Calculated properties

crystal; symmetry; system; theory; magnetic moment [Bohr magnetons per atom]; measured
Fe4CoSe8; C2/m; -; HISS; 0.8; -
V2Al2BaO8; P-3; -; PBEsol+U; 0.2; -
Pd9Fe2Hf; P4/mmm; biaxial ε∥ = +1%, (110) plane; mTASK; 0.8; -
FeGeAl; I4mm; -; DFT (PBEsol); 0.3; -
Fe5Ni4Si3; C2/m; -; DFT (r2SCAN); 1.0; -
PbBi2FeO6; R3; ordered R3 structure with 100% unlike-atom pairs; hybrid DFT (HSE06); 0.4; -
Heusler Co2MnGa; Fm-3m; -; DFT (r2SCAN); 1.1; saturation moment per atom = 1.035 μB (5 K, magnetometry)
Co2MnTa; P4/mmm; spin spiral, turn angle 120°; DFT-LDA; 0.0; -